Calculated properties

Formula; Symmetry; Case; Theory; Remark; Result; measured
Sn2S2SeTe; P3m1; +2% biaxial strain in the (0001) plane, other dimensions held; DFT-LDA; -; calculated band gap Eg 0.00 eV; -
MgMnAlO4; Imma, #74; -; PBE+U; -; "unit-cell edge length a 5.737 Å; cell length b 5.815 Å; cell length c 8.769 Å"; -
Cd2SeSO8; Pm, #6; biaxially strained by +2% in the (001) plane; SevenNet-0 (machine-learned potential); -; atomic volume 14.0 Å^3/atom; -
W2Se3Te; P3m1, #156; (0001) biaxial strain, ε∥ = +1%, ε⊥ = 0; rev-vdW-DF2; -; "mean distance to the closest neighbouring atom 2.588 Å; minimum first-shell distance around Te 2.724 Å; first-shell Te bond distance (max.) 2.724 Å"; -
alpha-Ta2C; P-3m1; -2% biaxial strain in the (0001) plane; GGA-PBEsol; -; "near-Fermi-level density of states (DOS, window half-width ≈ 0.2 eV) 0.223 states/eV per atom; Fermi-surface average of vF 4.166 10⁵ m/s; total energy per atom referenced to zero strain 21.45 meV atom⁻¹; mean in-plane stress (negative in compression) -12.48 GPa"; -
Mn3B; Cmcm; -; MACE-MPA-0 (machine-learned potential); without LO-TO splitting; highest phonon wavenumber at q = 0 (without LO–TO splitting) 520 cm-1; -
Si5C3Ge2; Imm2; at 1.5 GPa; GFN1-xTB (tight binding); doubtful: it relaxed to a cell whose proportions differ from the given one's by over 8%; near-Fermi-level density of states (DOS, window half-width ≈ 0.2 eV) 0.249 states/eV per atom; -
Bi3SbTe6; Pm, #6; uniaxially strained by +2.4% along [100]; HSE; -; calculated band gap Eg 0.60 eV; -
Y2ScInN4; C2/m, #12; uniaxially strained by -1.2% along [001]; GGA-PBEsol; -; "unit-cell edge length a 10.95 Å; cell length b 3.358 Å; cell length c 5.738 Å; calculated density 6.288 g/cm³; mean distance to the closest neighbouring atom 2.311 Å; minimum first-shell distance around In 2.367 Å"; -
GeSiO4; P2_12_12, #18; biaxially strained by -1.2% in the (100) plane; rigid-ion Morse (force field); -; atomic volume 8.7 Å^3/atom; -
BaPbSn2O6; Pmm2, #25; biaxially strained by -1% in the (100) plane; GGA-PBE; doubtful; hole eff. mass (directional harmonic avg.) 1.281 m0; -
PbSiSb2; R3m; -; rev-vdW-DF2; -; formation energy 0.27 eV per atom; -
V6AuSi; Pm-3, #200; -; MACE-MPA-0 (machine-learned potential); -; compression modulus 160 GPa; -
AlSb; F-43m, #216; -; GGA-PBE; -; calculated band gap Eg 1.24 eV; band gap = 1.62 eV (zincblende)
NiZnSe2; R-3m, #166; biaxially strained by -2.4% in the (0001) plane; GGA-PBEsol; -; "near-Fermi-level density of states (DOS, window half-width ≈ 0.2 eV) 0.529 states/eV per atom; Fermi-surface average of vF 5.619 10⁵ m/s; total energy per atom referenced to zero strain 8.542 meV atom⁻¹; mean in-plane stress (negative in compression) -3.631 GPa"; -
CoNi; P6_3/mmc, #194; -; rSCAN; -; net spin moment 1.23 μB per atom; Co0.5Ni0.5 (alloy, Fm-3m): saturation moment per atom = 1.14 μB
ThSi; P63/mmc; +3% uniaxial strain along [0001]; GGA-PBEsol; -; frequency of the lowest Γ-point optical mode (negative values denote imaginary frequencies) 60.62 cm-1; -
cubic CaZrO3; Pm-3m; -; MACE-MPA-0 (machine-learned potential); -; atomic volume 14.4 Å^3/atom; volume = 12.99 Å³/atom (diffraction)
LiBiI4; Imma; -; r²SCAN; -; first-shell Bi bond distance (max.) 3.121 Å; -
GaB5As6; Pmm2, #25; uniaxially strained by -1% along [001]; MACE-MPA-0 (machine-learned potential); -; atomic volume 15.0 Å^3/atom; -
LiScCoH5; P4/nmm, #129; -; GGA-PBE; -; "unit-cell edge length a 4.512 Å; cell length c 6.580 Å; calculated density 2.873 g/cm³; mean distance to the closest neighbouring atom 1.723 Å; minimum first-shell distance around Co 1.552 Å; first-shell Co bond distance (max.) 1.579 Å"; -
Cd5HgSe3Te3; Cm, #8; +1% [100] uniaxial strain, lateral dimensions fixed; DFT-LDA; -; "total energy per atom referenced to zero strain 0.661 meV atom⁻¹; uniaxial stress σ (positive in tension) 0.707 GPa"; -
TlGaAlSb3; Imm2, #44; -; SevenNet-0 (machine-learned potential); -; atomic volume 33.1 Å^3/atom; -
Pd3Rh3SbBi5; Cm, #8; uniaxially strained by -1.2% along [010]; GGA-PBE; -; "unit-cell edge length a 13.62 Å; cell length b 4.196 Å; cell length c 9.291 Å; calculated density 11.26 g/cm³; mean distance to the closest neighbouring atom 2.771 Å; minimum first-shell distance around Rh 2.720 Å"; -